Computed values

the (111) bcc Fe surface (space group No. 229) (10.6 Å slab) was studied in WC, where its magnetic moment equals 2.32 μB/atom. Within DFT (PBE), the (001) AgAl3 surface (space group No. 12) (14.9 Å slab) is found to have a work function Φ of 4.24 eV. YNbO4 (space group No. 13) was studied in r2SCAN meta-GGA (remark: doubtful: it includes the strain energy of another functional's geometry), where its E_f equals -3.40 eV atom⁻¹. the (001) PtSn4 surface (space group No. 68) (9.6 Å slab) was studied in DFT (PBEsol), where its near-Fermi-level density of states (DOS, window half-width ≈ 0.2 eV) equals 0.569 states/eV per atom. Within revPBE, Mg2CdO3 (space group No. 71) is found to have a calculated lowest direct bandgap of 2.342 eV. Within DFT (PBEsol), the neutral Al vacancy (VAl) (next to 8 Al, 2 Nb and 2 Ta) in TaNbAl6 (space group No. 12) (24 atoms per supercell, pure elements as reference) is found to have a defect formation enthalpy ΔH_f of 2.38 eV. Within HSE06 hybrid DFT, a two-dimensional crystal of ZrSnS2Se2 (space group No. 6) (3 layers thick) (remark: doubtful: the gap is so narrow that the bands may be crossed or inverted) is found to have a calculated lowest direct bandgap of 0.864 eV. Within DFT (PBE), anatase (TiO2) is found to have a calculated largest energy gap near the Fermi level of 2.100 eV and a calculated E_LUMO − E_HOMO of 2.100 eV. Experimentally, TiO2 (I41/amd) has a band gap of 3.2 eV (anatase, bulk value). rock-salt InN was studied in r²SCAN+D3(BJ), where its average volume per atom equals 12.5 Å3/atom. Experimentally, InN (P63mc) has a volume of 15.39 Å³/atom (diffraction). Within PBE+D3(BJ), the (10-10) NaBaBi surface (space group No. 189) (22.3 Å slab) (remark: doubtful: it includes the strain energy of another functional's geometry) is found to have a surface energy σ of 0.69 J/m². Within DFT (PBEsol), the (110) 3C-SiC surface (7.7 Å slab, dangling bonds saturated with H) is found to have a calculated lowest direct bandgap of 2.074 eV. Measurements on bulk SiC (3C, F-43m) find a smallest direct gap of 6.0 eV (298 K). The (100) surface of Pd2GeSi (space group Pmn21) (3.4 Å film) was studied in DFT (PBE) (remark: doubtful: it includes the strain energy of another functional's geometry), where its surface energy σ equals 1.22 J/m². Within DFT (PBEsol), the (11-20) surface of Si2CGe (space group P63mc) (6.9 Å film) is found to have an ionization potential (IP) of 4.57 eV. Within PET-OMAD-S (machine-learned potential), the (11-20) HfZrCN surface (space group No. 160) (4.9 Å slab) is found to have a surface energy σ of 3.46 J/m². Within HSE06@PBE, In3AlN4 (space group No. 156) is found to have a calculated energy gap of 1.23 eV. the (11-20) SrMgCuSb2 surface (space group No. 156) (8.9 Å slab) was studied in DFT (PBEsol), where its surface energy σ equals 0.55 J/m².